Computed values

| compound | symmetry | case | method | result | measured |
|---|---|---|---|---|---|
| LiAgC2 | P-6m2 | (11-20) surface, 9.4 Å film | r2SCAN+rVV10 | electron affinity χ 4.3 eV | - |
| ordered Hf0.75Ti0.25S2 | R-3m | - | rVV10 | elastic stiffness coefficient c13 12.09 GPa; elastic stiffness coefficient c33 40.06 GPa; elastic stiffness coefficient c44 3.47 GPa; Hill-averaged Poisson ratio 0.295 | - |
| lutetium orthovanadate (LuVO4) | P2/c | - | HISS | calculated minimum direct energy gap 4.235 eV | LuVO4 (I41/amd): band gap = 3.87 eV (luminescence excitation spectra) |
| ScYTe(100) surface | P4/nmm | 6.3 Å thick layer | r2SCAN meta-GGA | calculated band-gap energy 0.0 eV | - |